Computed values

According to r2SCAN+rVV10, C4Br6 [C2/m] (remark: doubtful: it includes the strain energy of another functional's geometry) has a formation enthalpy of 0.26 eV atom⁻¹.
At the MS-PBEl level, Ag2MgSnS4 [I-42m] (remark: doubtful: it includes the strain energy of another functional's geometry) shows a formation enthalpy of -0.50 eV atom⁻¹.
At the LDA level, Ba4CaO5 [I4/m] (remark: doubtful: it includes the strain energy of another functional's geometry) shows a formation enthalpy of -2.82 eV atom⁻¹.
According to LDA, MgAl2Se2S2 [C2] has a formation enthalpy of -1.19 eV atom⁻¹.
At the PBEsol level, Ag2Co2PtAl5 [C2/m] shows a formation enthalpy of -0.41 eV atom⁻¹.
At the HSE06 level, Cu2CdGeS2Te2 [Fmm2] shows a formation enthalpy of -0.36 eV atom⁻¹.
According to TM, CaLaIrPt [Amm2] has a formation enthalpy of -0.57 eV atom⁻¹.
According to mBEEF, Hf4Mo [R-3m] (remark: doubtful: it includes the strain energy of another functional's geometry) has a formation enthalpy of 0.00 eV atom⁻¹.
At the rev-vdW-DF2 level, C26H10N4S4 [P-1] (remark: doubtful: it includes the strain energy of another functional's geometry) shows a formation enthalpy of 0.16 eV atom⁻¹.
According to rev-vdW-DF2, an isolated sheet of Sc2Sb2STe5 (remark: doubtful: it includes the strain energy of another functional's geometry) has a formation enthalpy of -0.70 eV atom⁻¹.
At the r2SCAN+D3(BJ) level, C8H10N2O6 [P1] (remark: doubtful: it includes the strain energy of another functional's geometry) shows a formation enthalpy of -0.52 eV atom⁻¹.
According to PBEsol, Cu6MgGe [Amm2] has a formation enthalpy of -0.03 eV atom⁻¹.
At the SevenNet-0+D3(BJ) (machine-learned potential) level, MgHg4S5 [P63mc] shows a formation enthalpy of -0.45 eV atom⁻¹.
According to optB88-vdW, ScWF6 [Fm-3m] has a formation enthalpy of -3.03 eV atom⁻¹.
At the PBEsol level, TiW4Si3C8 [P3m1] shows a formation enthalpy of 0.29 eV atom⁻¹.
Measurements on MnNi2Al (alloy, Pm-3m) find a formation enthalpy of -128 kJ/mol (high-temperature direct reaction calorimetry). At the PET-OMat-S (machine-learned potential) level, MnNi2Al [P4/mmm] shows a formation enthalpy of -0.38 eV atom⁻¹.
According to r2SCAN, Pb3Ge3S2Se4 [P-3m1] has a formation enthalpy of -0.39 eV atom⁻¹.
At the PBEsol level, Ge4S3Te [Amm2] shows a formation enthalpy of -0.19 eV atom⁻¹.
According to LAK, RuN3O3I [P6_3mc] (remark: doubtful: it includes the strain energy of another functional's geometry) has a formation enthalpy of -0.11 eV atom⁻¹.
At the OFR2 level, Ta5Te2 [I4/mmm] (remark: doubtful: it includes the strain energy of another functional's geometry) shows a formation enthalpy of -0.20 eV atom⁻¹.
According to TM, Ga2AlPS3 [Cm] has a formation enthalpy of -0.73 eV atom⁻¹.
According to r2SCAN, AgInMnTe2 [I-4m2] (remark: doubtful: it includes the strain energy of another functional's geometry) has a formation enthalpy of -0.29 eV atom⁻¹.
According to r2SCAN+rVV10, Sn6BiAs [R3m] (remark: doubtful: it includes the strain energy of another functional's geometry) has a formation enthalpy of 0.08 eV atom⁻¹.
At the SCAN level, Ir5Al6 [Immm] (remark: doubtful: it includes the strain energy of another functional's geometry) shows a formation enthalpy of -1.12 eV atom⁻¹.